Calculated properties

| Crystal | Symmetry | Case | Method | Remark | Result | experiment |
|---|---|---|---|---|---|---|
| AlZr3 | Pm-3m | - | RPBE | - | lattice constant a 4.4136 Å | a = 4.372 Å (Cu3Au type) |
| polar orthorhombic ZrO2 with both Sn substitution (6.25% of cation sites) and uncompensated O-site vacancies (3.12% of O sites) | - | zero pressure, one Zr30Sn2O62 SQS | r2SCAN+rVV10 | not checked against measurements | lattice constant a 5.292 Å; lattice constant b 5.046 Å; lattice constant c 5.100 Å | - |
| Zn and W co-doped wurtzite AlN (25% and 8.33% of cation sites, respectively) | - | zero pressure, one Al32Zn12W4N48 SQS | r²SCAN | not checked against measurements | lattice constant a 3.178 Å; lattice constant c 5.088 Å | - |
| NbAu2 | P6/mmm | - | PBEsol | the lattice has imaginary phonons at 295 K in one or more functionals | lattice constant a 4.6213 Å; lattice constant c 2.7289 Å | a = 4.61, c = 2.72 Å (diffraction) |
| Zn and Hf co-doped wurtzite GaN (16.7% and 16.7% of cation sites, respectively) | - | (0001) layer biaxially strained by -2%, one Ga32Zn8Hf8N48 quasirandom cell, no configurational averaging | r2SCAN+rVV10 | not checked against measurements | lattice constant a 3.193 Å; lattice constant c 5.300 Å | - |
| La,Nb-codoped polar orthorhombic HfO2 (Pca2₁) with 6.25% La and 6.25% Nb on the cation sites | - | zero pressure, one Hf28La2Nb2O64 SQS | LDA | not checked against measurements | lattice constant a 5.203 Å; lattice constant b 5.017 Å; lattice constant c 5.033 Å | - |
| Ni4ScSn | F-43m | - | r²SCAN | - | lattice constant a 6.838 Å | a = 6.897 Å (diffraction) |
| wurtzite AlN with Be on 8.33% of the cation sites and Ge on 8.33% of the cation sites | - | stress-free, one quasi-random Al40Be4Ge4N48 cell | r²SCAN | not checked against measurements | lattice constant a 3.091 Å; lattice constant c 4.958 Å | - |
| In-doped wurtzite AlN with In on 8.33% of cation sites | - | (0001) layer biaxially strained by +3%, one Al44In4N48 quasirandom cell, no configurational averaging | r2SCAN+rVV10 | not checked against measurements | lattice constant a 3.232 Å; lattice constant c 4.942 Å | - |
| wurtzite Al0.67Sc0.33N with B on 16.7% of the cation sites | - | (0001) film at +1% biaxial strain, one quasi-random Al24Sc16B8N48 cell | r²SCAN | not checked against measurements | lattice constant a 3.253 Å; lattice constant c 4.833 Å | - |
| Y,Si-codoped polar orthorhombic (Pca2_1) HfO2 with Y on 12.5% and Si on 6.25% of the cation sites and compensating vacancies on 3.12% of the O sites | - | zero pressure, one Hf26Y4Si2O62 SQS | r²SCAN | not checked against measurements; the polar phase is strongly distorted | lattice constant a 5.300 Å; lattice constant b 5.073 Å; lattice constant c 5.114 Å | - |
| polar orthorhombic Hf0.5Zr0.5O2 (space group 29) with cation-site Er at 6.25% and compensating O vacancies on 1.56% of the O sublattice | - | (001) layer biaxially strained by +2%, one Hf15Zr15Er2O63 quasirandom cell, no configurational averaging | r2SCAN+rVV10 | not checked against measurements | lattice constant a 5.366 Å; lattice constant b 5.156 Å; lattice constant c 5.030 Å | - |
| AlN in the flat-layer P6_3/mmc-type hexagonal structure (planarity imposed), 16.7% of cation sites occupied by Y | - | -3% biaxial strain relative to the wurtzite phase's (0001) plane, one Al40Y8N48 SQS cell | PBEsol | not checked against measurements | lattice constant a 3.133 Å; lattice constant c 5.523 Å | - |
| Ge3PtSr | I4mm | - | r²SCAN | - | lattice constant a 4.508 Å; lattice constant c 10.133 Å | a = 4.486, c = 10.136 Å (X-ray powder diffraction) |
| a (001) superlattice of rutile TiO2 and HfO2 | - | 5 and 1 cation planes in turn, stress-free, space group C2/m, the ideal rutile cell's axes a ≤ b | r2SCAN+rVV10 | not checked against measurements; the rutile cell can't hold a distortion that may lower it | lattice constant a 4.628 Å; lattice constant b 4.628 Å; lattice constant c 3.000 Å; volume per formula unit 32.12 Å³; largest deviation of a cell angle from 90° 0.5 degrees | - |
| Cd-doped wurtzite ZnO with Cd on 25% of cation sites | - | (0001) layer biaxially strained by -2%, one Zn36Cd12O48 quasirandom cell, no configurational averaging | LDA | not checked against measurements | lattice constant a 3.212 Å; lattice constant c 5.382 Å | - |